The (100) surface of TiTaGeSi3 (C2) (6.4 Å film) was studied in RPBE (remark: doubtful: it includes the strain energy of another functional's geometry), where its surface energy per unit area equals 1.71 J/m^2.

Within r²SCAN+D3(BJ), the (110) surface of 3C-SiC (F$\bar{4}$3m) (hydrogen-terminated film, 7.7 Å thick) is found to have a conduction band minimum below the vacuum level of 2.87 eV.

Within HSE, the (11$\bar{2}$0) surface of rhombohedral Al$_4$C$_3$ (8.3 Å thick layer) is found to have a computed energy band gap of 1.68 eV. Measurements on bulk Al4C3 (R-3m) find a band gap of 3.0 eV (approximate value).

Within DFT-LDA, the (110) surface of MoGeSi (I4mm) (9.2 Å thick layer) is found to have an electronic density of states near the Fermi level (within about 0.2 eV) of 0.543 states/eV per atom.

Within GGA-PBE, the (11-20) surface of WC-type TaC (P-6m2) (7.6 Å film) (remark: doubtful) is found to have an electronic density of states near the Fermi level (within about 0.2 eV) of 0.367 states/eV per atom.

Al$_4$As$_3$Bi (P3m1) was studied in HSE, where its computed largest energy gap near the Fermi level equals 0.508 eV and its computed energy gap between occupied and unoccupied states equals 0.508 eV.

Within DFT-LDA, a free-standing 2D crystal of romarchite (SnO) (number of layers: 4) is found to have an E$_{vac}$ − E$_{VBM}$ of 4.27 eV. Experiment gives SnO (P4/nmm) an ionisation energy of 4.65 eV (film, p-type, measured in air, photoelectron spectroscopy in air).

A Mg substitutional on Zn in Cd$_2$ZnTe$_3$ (P3m1) (1 out of 4) was studied in GGA-PBE, where its substitutional energy equals -0.91 eV.

A Sn substitutional on Ga (site 2 of 2) in InGa$_2$AlO$_6$ (R3) (1 out of 8) was studied in GGA-PBE (remark: doubtful), where its substitutional energy equals 2.34 eV.

Within HSE, the (100) surface of CeO2 (I41/amd) (8.5 Å film) is found to have an E$_{vac}$ − E$_{VBM}$ of 6.12 eV. In experiments on CeO2 (Fm-3m), the ionisation energy is 7.6 eV (film, (100) face, photoelectron spectroscopy).

A neutral Mo-on-Cu antisite (3-fold site) in Cu2SnMoS6 (R3) (30-atom cell, from the pure elements) was studied in RPBE (remark: doubtful: it includes the strain energy of another functional's geometry), where its formation energy equals -0.41 eV.

ZrTi$_3$Co$_4$Sb$_4$ (P$\bar{4}$3m) was studied in GGA-PBEsol, where its longitudinal sound speed in the polycrystalline material equals 5.802 km/s, its speed of sound (shear waves, polycrystal) equals 3.236 km/s and its Debye temperature (elastic) equals 418.1 K.

Within GGA-PBE, the (110) surface of MoSi2-type HfPd$_2$ (12.1 Å thick layer) is found to have a mean NN distance of 2.741 angstrom, a film thickness (nucleus to nucleus) of 9.557 angstrom and a minimum interatomic distance of 2.703 angstrom.

The (10-10) surface of MgZnSe2 (P63mc) (10.6 Å film) was studied in rVV10, where its E$_{vac}$ − E$_{VBM}$ equals 6.10 eV.

Within SevenNet-l3i5 (machine-learned potential), SnGeSi$_2$O$_8$ (P3) is found to have a highest zone-center phonon frequency of the computed cell of 1140 cm^-1.

Within GGA-PBEsol, the (001) surface of MnP-type NiGe (5.7 Å thick layer) is found to have an E$_{vac}$ − E$_F$ of 4.38 eV.